| crystal | symmetry | case | theory | remark | result | measured |
|---|---|---|---|---|---|---|
| SrLuAl4Ge4 | P2/m | - | PET-MAD-S 1.6 (machine-learned potential) | - | Hill shear modulus 37.41 GPa; Young's modulus E in the Hill approximation 94.49 GPa | - |
| Zr4Co7Ge6 | Im-3m | under uniaxial strain of +1% in the [001] direction | MACE-MPA-0 (machine-learned potential) | - | average volume per atom 14.7 Å3/atom | - |
| Mg6S2Se3Te | P3m1 | - | PET-MAD-S 1.6 (machine-learned potential) | - | lowest Γ-point phonon frequency excluding acoustic modes (imaginary reported as negative) 31.37 1/cm | - |
| Mo2PtAg | Pmm2 | under uniaxial strain of -1.2% in the [010] direction | LDA | - | average volume per atom 14.9 Å3/atom | - |
| Ta2MoHg | Fm-3m | - | PBEsol | without LO-TO splitting | highest optical phonon frequency at Γ 188 1/cm | - |
| Ta2WMo2 | C2/m | +0.5% isotropic strain within the (001) plane | PET-MAD-S 1.6 (machine-learned potential) | - | strain-induced change in total energy 0.757 meV per atom; average in-plane stress (tensile positive) 1.447 GPa | - |
| InSb | P4/mmm | fixed BiSb cell | r2SCAN+rVV10 | doubtful | Fermi velocity averaged over the Fermi surface 10.18 10⁵ m/s | - |
| Mg3ZnS4 | P3m1 | - | LDA | - | average volume per atom 21.1 Å3/atom | - |
| Na2NiO2 | Immm | - | PBE | - | average volume per atom 12.7 Å3/atom | Na2NiO2 (Cmc21): volume = 11.84 Å³/atom (diffraction) |
| HfTi3O8 | Cm | - | PBE0 | - | theoretical smallest direct gap 4.918 eV | - |
| RuIr3Ni2Si3 | P3m1 | uniaxial ε_[0001] = -3%, ε⊥ = 0 | PBEsol | - | theoretical band-gap energy 0.00 eV | - |
| NaAuRe2O8 | I-4 | - | SevenNet-0 (machine-learned potential) | - | average volume per atom 14.8 Å3/atom | - |
| Fe9Co5Ni2 | P4/mmm | - | PET-OMat-S (machine-learned potential) | without LO-TO splitting | highest optical phonon frequency at Γ 294 1/cm | - |
| Al3GaSb2As2 | Pmm2 | - | HSE06 | - | theoretical band-gap energy 1.28 eV | - |
| SrMgS2 | P4/mmm | - | MACE-MPA-0 (machine-learned potential) | - | lowest Γ-point phonon frequency excluding acoustic modes (imaginary reported as negative) -137.6 1/cm | - |
| Ba2ZnBi2 | Ibam | - | PBE+D3 | - | average volume per atom 38.5 Å3/atom | volume = 36.96 Å³/atom (200 K, diffraction) |